{"formula": "Hg3S3SeTe2Zn3", "sg": "Cm, No. 8", "xc": "PBEsol", "modulus of rigidity (Hill average) [GPa]": 19.59, "polycrystalline Young's modulus (Hill) [GPa]": 52.59, "maximum zone-centre phonon frequency ω_max of the modelled cell [cm⁻¹]": 299.2, "mixing energy relative to Hg3Zn3Se4Te2 and Hg3Zn3S4Te2 in the Cm structure [meV per atom]": -0.080, "Voigt-Reuss-Hill Poisson ratio ν_VRH": 0.342, "aggregate compressional wave velocity V_P [km/s]": 3.503}
{"formula": "PdV4Zn", "sg": "P4/mmm, No. 123", "case": "on the lattice of V4NiZn", "xc": "r2SCAN", "D(E) averaged from about 0.2 eV below to about 0.2 eV above E_F [states/eV per atom]": 0.896}
{"formula": "ordered In0.2Al0.8P0.8Sb0.2", "sg": "R3m, No. 160", "xc": "LAK", "remark": "doubtful: it includes the strain energy of another functional's geometry", "E_form [eV atom⁻¹]": -0.5}
{"formula": "D019 Co3Mo", "xc": "r²SCAN-L", "remark": "doubtful: it includes the strain energy of another functional's geometry", "E_form [eV atom⁻¹]": 0.0, "lab value": "formation enthalpy = -21.2 kJ/mol (298 K, solid-electrolyte emf data)"}
{"formula": "BaBiNiO6", "sg": "P312, No. 149", "case": "on the lattice of BaPtBiO6", "xc": "WC", "magnetic moment [μ_B/atom]": 0.1}
{"formula": "AgAl", "sg": "P4/mmm", "xc": "r2SCAN", "V/N [Å³/atom]": 16, "lab value": "AgAl (R-3m): volume = 17.18 Å³/atom (diffraction)"}
{"formula": "Cu4PtTi", "sg": "F-43m, No. 216", "xc": "PET-MAD-S 1.6 (machine-learned potential)", "compression modulus [GPa]": 159}
{"formula": "Ca2PtO4", "sg": "Cmmm", "xc": "MACE-MPA-0 (machine-learned potential)", "V/N [Å³/atom]": 15}
{"formula": "ordered LaYTe0.5Se1.5At2", "sg": "Cm, No. 8", "xc": "HSE06+D3(BJ)", "electron effective mass m* [mₑ]": 1.18}
{"formula": "KTaO3", "sg": "Pm-3m", "case": "-2.4% uniaxial strain along [001]", "xc": "vdW-DF-C09", "calculated electronic band gap [eV]": 2.0, "lab value": "unstrained KTaO3 (Pm-3m): band gap = 3.6 eV (powder, diffuse reflectance absorption spectroscopy)"}
{"formula": "Al3CoTi2", "sg": "P4/mmm, No. 123", "xc": "HISS", "lowest zone-center optical phonon frequency (negative if imaginary) [cm⁻¹]": 154.0}
{"formula": "Fe3ScTaTi", "sg": "I4/mmm, No. 139", "xc": "HSE06", "calculated electronic band gap [eV]": 0.0}
{"formula": "Ni4PdW", "sg": "F-43m, No. 216", "xc": "r2SCAN", "calculated electronic band gap [eV]": 0.0}
{"formula": "As4In4SZn", "sg": "R3m, No. 160", "xc": "r2SCAN", "calculated density [g/cm³]": 5.285, "mean NN distance [Å]": 2.553, "lattice parameter along the a axis [Å]": 4.250, "length of lattice vector c [Å]": 51.59, "As-site bond length averaged over the 4 nearest neighbours [Å]": 2.608}
{"formula": "ZrWC", "sg": "P-62m", "xc": "PET-OMat-S (machine-learned potential)", "compression modulus [GPa]": 230}
{"formula": "HfSi5C6", "sg": "R3", "case": "+3% biaxial strain in the (0001) plane", "xc": "r2SCAN", "strain along the (0001) plane normal [%]": -1.348}
{"formula": "KRbTe", "sg": "P4/nmm, No. 129", "xc": "SCAN", "calculated electronic band gap [eV]": 2.3}
{"formula": "ScTa5", "sg": "Cmmm, No. 65", "xc": "r2SCAN", "D(E) averaged from about 0.2 eV below to about 0.2 eV above E_F [states/eV per atom]": 1.373, "Drude plasma energy ħω_p averaged over directions [eV]": 4.934, "mean ρ_0 × λ over crystal directions [10⁻¹⁶ Ω m²]": 7.962}
{"formula": "BeCl4Cu2", "sg": "I-42m, No. 121", "xc": "GFN1-xTB (tight binding)", "lowest zone-center optical phonon frequency (negative if imaginary) [cm⁻¹]": 77.59}
{"formula": "Hg5Se2Te3", "sg": "I-4m2", "case": "on the lattice of Cd5Se2Te3", "xc": "r²SCAN+D4", "calculated electronic band gap [eV]": 0.0}
{"formula": "zinc-blende ZnTe", "case": "+6.75% shear strain between [001] and [110]", "xc": "HSE06", "calculated smallest direct gap [eV]": 1.959, "lab value": "unstrained ZnTe (F-43m): band gap = 2.26 eV (bulk)"}
{"formula": "YTaO4 (yttrium tantalate)", "sg": "I41/amd, No. 141", "xc": "r2SCAN", "calculated density [g/cm³]": 6.304, "mean NN distance [Å]": 1.921, "lattice parameter along the a axis [Å]": 7.255, "length of lattice vector c [Å]": 6.683, "average distance from Ta to its 4 nearest neighbors [Å]": 1.850, "lab value": "YTaO4 (phase not stated): density = 7.5 g/cm³ (Nb-activated phosphor)"}
{"formula": "AgCu2PTe4", "sg": "I-42m, No. 121", "xc": "r2SCAN", "remark": "without LO-TO splitting", "maximum zone-center phonon frequency (no LO-TO splitting) [cm⁻¹]": 301}
{"formula": "Cu2HgSSe2SnTe", "sg": "Cm, No. 8", "xc": "vdW-DF3-opt1", "calculated electronic band gap [eV]": 0.0}
{"formula": "Cd2Mn3SSe4", "sg": "R3m", "xc": "PBEsol", "remark": "not the ground state; without LO-TO splitting", "maximum zone-center phonon frequency (no LO-TO splitting) [cm⁻¹]": 309}
{"formula": "CsLaMo2O8", "sg": "P-3m1, No. 164", "xc": "BEEF-vdW", "calculated electronic band gap [eV]": 4.1}
{"formula": "Ga3NP2", "sg": "P3m1, No. 156", "xc": "vdW-DF", "V/N [Å³/atom]": 19}
{"formula": "HgMg2S6Zn3", "sg": "P3m1, No. 156", "xc": "PBEsol", "remark": "doubtful", "orientationally averaged electronic relative permittivity ε_r,∞": 5.918, "average lattice thermal conductivity at 300 K [W/m·K]": 3.832, "κ_lat ⊥ c at 300 K [W/m·K]": 5.288, "κ_L along the c axis at 300 K [W/m·K]": 0.920, "average lattice thermal conductivity of the isotopically pure crystal at 300 K [W/m·K]": 3.978, "orientationally averaged refractive index in the long-wavelength limit": 2.433}
{"formula": "ordered SnSe0.25Te0.75", "sg": "P4/mmm, No. 123", "xc": "MVS", "calculated electronic band gap [eV]": 0.0}
{"formula": "B3N2P", "sg": "Imm2", "case": "-1.5% biaxial strain in the (100) plane, other dimensions held", "xc": "SCAN+rVV10", "strain energy per atom [meV per atom]": 9.104, "mean in-plane stress σ_∥ (positive = tensile) [GPa]": -12.61}
{"formula": "Pd5In", "sg": "P4/mmm", "xc": "r²SCAN+SOC", "V/N [Å³/atom]": 16}
{"formula": "Au3BiTe4", "sg": "C2/m, No. 12", "xc": "PET-OMAD-S (machine-learned potential)", "E_form [eV atom⁻¹]": -0.1}